[LDA] NaLiHgF6 [P312]: DOS within ~0.2 eV of EF = 0.993 states/eV per atom
[GFN1-xTB (tight binding)] WSi₃C₄ [Amm2]: DOS within ~0.2 eV of EF = 0.151 states/eV per atom, Voigt–Reuss–Hill shear modulus = 93.35 GPa, VRH-averaged elastic modulus E = 240.8 GPa, Poisson's ratio νH in the Hill approximation = 0.290, vL (polycrystal) = 7.579 km s⁻¹, polycrystalline transverse sound velocity = 4.123 km s⁻¹
[LDA] rhodium aluminide [P4₂/mmc]: DOS within ~0.2 eV of EF = 0.645 states/eV per atom
[SCAN+rVV10] ordered Hf₀.₅Zr₀.₅Pd [Pmmm], lattice parameters set to HfZrAu₂ values: DOS within ~0.2 eV of EF = 0.976 states/eV per atom, average vF = 4.550 10⁵ m/s
[TASK] CSi₃ [P2/m]: DOS within ~0.2 eV of EF = 0.162 states/eV per atom
[PBEsol] BaMgTl₃ [I4̄m2]: DOS within ~0.2 eV of EF = 0.394 states/eV per atom, Voigt–Reuss–Hill shear modulus = 13.99 GPa, VRH-averaged elastic modulus E = 36.88 GPa, C11 = 49.98 GPa, C12 = 20.22 GPa, C13 = 27.73 GPa
[rev-vdW-DF2] TiV₂WN₄ [P3m1]: DOS within ~0.2 eV of EF = 0.327 states/eV per atom
[r²SCAN+SOC] Mg₂Cd [C2/c]: DOS within ~0.2 eV of EF = 0.289 states/eV per atom
[PBEsol] W2CuAl [Pmmm], on the lattice of Ti2CuAl: DOS within ~0.2 eV of EF = 0.654 states/eV per atom, average vF = 4.404 10⁵ m/s, direction-averaged Drude plasma frequency = 5.675 eV, ρ × λ (directional average) = 8.620 10⁻¹⁶ Ω m²
[WC] orthorhombic ruthenium diboride, sheared by +0.75% between the [001] and [100] axes: DOS within ~0.2 eV of EF = 0.213 states/eV per atom
[r²SCAN+D3(BJ)] PtNO₂F₆ [Cmmm]: DOS within ~0.2 eV of EF = 0.540 states/eV per atom, spin polarization around the Fermi energy = -93.69 %, largest on-site spin moment = 0.424 μB
[SCAN] BaPd₂Al [P6₃/mmc]: DOS within ~0.2 eV of EF = 0.427 states/eV per atom
[PBEsol] Ta5Mo3 [Im-3m]: DOS within ~0.2 eV of EF = 0.969 states/eV per atom
[LDA] ScTa3Zr2 [P-62m]: DOS within ~0.2 eV of EF = 1.331 states/eV per atom
[WC] Zn₃Ir [I4/mmm], lattice parameters set to Zn₃Al values: DOS within ~0.2 eV of EF = 0.396 states/eV per atom, average vF = 6.604 10⁵ m/s
[rMS-RPBEl] Fe3As2 [P-3m1]: DOS within ~0.2 eV of EF = 0.541 states/eV per atom, spin polarization around the Fermi energy = 4.14 %, largest on-site spin moment = 1.909 μB
[PBEsol] rhombohedral lanthanum ferrite, at a pressure of 5 GPa: DOS within ~0.2 eV of EF = 0.562 states/eV per atom, spin polarization around the Fermi energy = -61.07 %, largest on-site spin moment = 2.302 μB; vs measured: LaFeO3 (Pnma) at ambient pressure: ordered moment = 4.65 μB (for Fe, 43 K, neutron powder diffraction)
[PBEsol] VNi₅ [P6̄2m]: DOS within ~0.2 eV of EF = 1.062 states/eV per atom, Voigt–Reuss–Hill shear modulus = 90.70 GPa, VRH-averaged elastic modulus E = 241.7 GPa, C11 = 372.5 GPa, C12 = 195.3 GPa, C13 = 148.3 GPa
[r²SCAN-L] AlTlBi₂ [I4̄2d]: DOS within ~0.2 eV of EF = 0.109 states/eV per atom
[LDA] Ag3BiS4 [I-42m]: DOS within ~0.2 eV of EF = 0.525 states/eV per atom
[HLE17] In4NAs3 [Amm2], on the lattice of In4NP3: DOS within ~0.2 eV of EF = 0.114 states/eV per atom
[HSE06] TaNbWSi6 [P2]: DOS within ~0.2 eV of EF = 0.191 states/eV per atom
[PBEsol] Sc₃NiAu₂ [P4/mmm], lattice parameters set to Sc₃NiZn₂ values: DOS within ~0.2 eV of EF = 0.774 states/eV per atom, direction-averaged Drude plasma frequency = 5.628 eV, basal-plane Drude plasma energy ħω_p = 5.960 eV, c-axis Drude plasma frequency = 4.897 eV, ρ × λ (directional average) = 8.577 10⁻¹⁶ Ω m², ab-plane ρ × λ = 8.069 10⁻¹⁶ Ω m²
[WC] AgB [R3̄m]: DOS within ~0.2 eV of EF = 0.269 states/eV per atom